With HSE06+D3(BJ), we obtain for a neutral S vacancy (site 2 of 2) in In7GaSe6S2 [P3m1] (48-atom cell) a calculated maximum gap around the Fermi energy of 1.021 eV and a calculated occupied-unoccupied gap of 1.021 eV.

Calculations on a neutral H interstitial in MgCdZn4S6 [P3m1] (36-atom cell) with HSE yield a calculated maximum gap around the Fermi energy of 2.448 eV and a calculated occupied-unoccupied gap of 0.000 eV.

With SOGGA11, we obtain for neutral Zn on the Mg site in Mg3ZnO4 [P-43m] (32-site supercell) a calculated maximum gap around the Fermi energy of 2.554 eV and a calculated occupied-unoccupied gap of 2.554 eV.

Calculations on Ba2ZrSnO6 [Fm-3m] with M06-HF yield a calculated maximum gap around the Fermi energy of 13.07 eV and a calculated occupied-unoccupied gap of 13.07 eV. Experimentally, BaZr0.5Sn0.5O3 (alloy, Pm-3m) has a band gap of 4.2 eV (UV-vis diffuse reflectance at room temperature).

With HSE06+D3(BJ), we obtain for gamma-InSe [R3m] a calculated maximum gap around the Fermi energy of 1.191 eV and a calculated occupied-unoccupied gap of 1.191 eV. In the lab, it shows a band gap of 1.32 eV (rhombohedral, indirect).

With HSEsol, we obtain for a P dopant on an O site in MoO2 [Fm-3m] (sublattice concentration 1/32) a calculated maximum gap around the Fermi energy of 1.872 eV, a calculated occupied-unoccupied gap of 0.000 eV and a total magnetic moment per cell of 31 Bohr magnetons.

Calculations on a Lu dopant on a Sr site in tausonite (SrTiO3) (sublattice concentration 1/8) with TASK yield a calculated maximum gap around the Fermi energy of 2.945 eV and a calculated occupied-unoccupied gap of 0.000 eV. Experiment gives undoped SrTiO3 (cubic perovskite, Pm-3m) a band gap of 3.2 eV.

With PBEsol0, we obtain for Ga4Al4N7P [Pm] (remark: doubtful) a calculated maximum gap around the Fermi energy of 1.363 eV.